Calculated properties

Crystal & Space group & Theory & Cell volume per atom [A^3/atom] & experiment \\
\hline
K$_{2}$TaNbO$_{6}$ & Pm & MACE-MPA-0+D3(BJ) (machine-learned potential) & 13.1 & - \\
ZnTe (zinc telluride) & F$\bar{4}$3m & r2SCAN & 28.6 & volume 28.22 Å³/atom (diffraction) \\
TiMoN$_{2}$ & P$\bar{6}$m2 & r2SCAN & 11.3 & - \\
Ga$_{2}$AlP$_{3}$ & P3m1 & r2SCAN & 20.4 & - \\